First-principles data

We ran DFT-PBEsol on cubic KLaO6Ti2 (Fm-3m) and found that its bulk modulus is 193 GPa. We ran MACE-MPA-0 (machine-learned potential) on FeMnNi2 (F-43m) (remark: not the ground state; without LO-TO splitting) and found that its highest zone-center phonon is 223 cm⁻¹. We ran SevenNet-l3i5 (machine-learned potential) on beta-ClCu (+1% biaxial strain in the (0001) plane, other dimensions held) (remark: without LO-TO splitting) and found that its highest zone-center phonon is 227 cm⁻¹. As measured, unstrained ClCu (F-43m) has a highest zone-centre phonon of 166 cm⁻¹ (4.2 K, inelastic neutron scattering). When Zr4Al3C6 (P63/mmc) (+2% uniaxial strain along [11-20], other dimensions held) is calculated with DFT-PBEsol, the density of states within about 0.4 eV of the Fermi level is 0.098 states/eV per atom, the energy relative to the unstrained cell is 6.169 meV/atom and the uniaxial stress, positive in tension is 8.149 GPa. When tetragonal N11Na3V6 (P4bm) (-3% uniaxial strain along [100], other dimensions held) is calculated with PBE0, the calculated smallest direct gap is 2.853 eV. We ran DFT-PBE on BaCuOF (P4/nmm) and found that its calculated band gap is 0.41 eV. When rhombohedral Al4NiPt3 (R3) (+1% biaxial strain in the (0001) plane, other dimensions held) is calculated with DFT (LDA), the calculated band gap is 0.00 eV. When CeMg (Pm-3m) is calculated with DFT-PBEsol, the volume is 26.5 Å³ per atom. Experimentally, CeMg (Pm-3m) has a volume of 29.61 Å³/atom (diffraction). When hexagonal ordered Ge0.5Si0.5O2 (P6_3) is calculated with DFT-PBEsol, the electron effective mass is 0.55 electron masses. We ran PET-MAD-S 1.6 (machine-learned potential) on Li3AuBr4 (I4/mmm) (remark: without LO-TO splitting) and found that its highest zone-center phonon is 217 cm⁻¹. When a nanosheet of ordered InSe0.75S0.25 is calculated with DFT-PBEsol, the calculated band gap is 1.69 eV. When rhombohedral HLiO6Ta2 (R3) (at 10 GPa) is calculated with PBE0@PBE, the calculated band gap is 5.87 eV. When hexagonal BiBrTe (P6_3mc) is calculated with PET-MAD-S 1.6+D3(BJ) (machine-learned potential), the volume is 34.7 Å³ per atom. When hexagonal Li3P (P6/mmm) is calculated with HSE06@PBE, the calculated band gap is 1.57 eV. We ran DFT-PBE on rhombohedral BaMgOS (R3m) and found that its volume is 20.6 Å³ per atom. We ran DFT-PBE on a nanosheet of HfSSe (remark: doubtful) and found that its electron affinity is 4.92 eV. We ran PBE+D3(BJ) on rhombohedral ordered ZnS0.5Se0.5 (R3m) and found that its volume is 21.2 Å³ per atom. We ran PBE0@PBE on MgCdSn2O4 (Pm) and found that its calculated band gap is 2.09 eV. We ran PET-OMat-S (machine-learned potential) on tetragonal NiPd (P4/nmm) and found that its volume is 13.1 Å³ per atom. We ran EAM (force field) on tetragonal CoCuNi (I4mm) and found that its shear modulus (Hill average) is 70.77 GPa, its Young's modulus (Hill average) is 184.6 GPa, its elastic constant C11 is 278.7 GPa, its elastic constant C12 is 64.72 GPa, its elastic constant C13 is 129.8 GPa and its elastic constant C33 is 207.5 GPa. When orthorhombic HfO2 (Pca2_1) (-2.4% uniaxial strain along [010]) is calculated with HSE06@PBE, the calculated band gap is 6.33 eV. Measurements on unstrained HfO2 (phase not stated) find a band gap of 5.9 eV. We ran DFT (LDA) on rhombohedral Sb2Se3 and found that its volume is 25.2 Å³ per atom. In the lab, Sb2Se3 (Pnma) shows a volume of 26.92 Å³/atom (diffraction). We ran SevenNet-0 (machine-learned potential) on FeMnPtNi (P2/m) (remark: not the ground state) and found that its lowest optical phonon at the zone centre (negative if imaginary) is -39.91 cm⁻¹. When In2SeS (R3m) (+1.5% biaxial strain in the (0001) plane, other dimensions held) is calculated with HSE06@PBE (remark: doubtful: the step to a band edge, which was taken from another method's bands, may not hold here), the calculated band gap is 0.66 eV. When trigonal CaCd2P2 (P-3m1) (at 3 GPa) is calculated with DFT-PBEsol, the electron effective mass is 0.14 electron masses. When orthorhombic CrCsNaO3 (Cmcm) is calculated with PBE+U, the largest spin moment on one atom is 2.140 μB. When CsMn2P2 (I4/mmm) (no spin) is calculated with DFT (LDA), the density of states within about 0.4 eV of the Fermi level is 1.363 states/eV per atom. When β-InSe (P63/mmc) (+1.6% biaxial strain in the (0001) plane) is calculated with PBE+D3, the lowest optical phonon at the zone centre (negative if imaginary) is 19.74 cm⁻¹. We ran PBE0@PBE on a nanosheet of BrCdI (remark: doubtful) and found that its ionization energy is 7.44 eV. We ran DFT (LDA) on a nanosheet of GeS (remark: doubtful: it relaxed to a cell whose proportions differ from the given one's by over 8%) and found that its calculated band gap is 1.26 eV. When tetragonal FH2In (P4/mmm) is calculated with DFT-PBEsol (remark: without LO-TO splitting), the highest zone-center phonon is 1627 cm⁻¹. We ran PBE+rVV10L on hexagonal BrMoP (P-6m2) and found that its density of states within about 0.2 eV of the Fermi level is 0.885 states/eV per atom.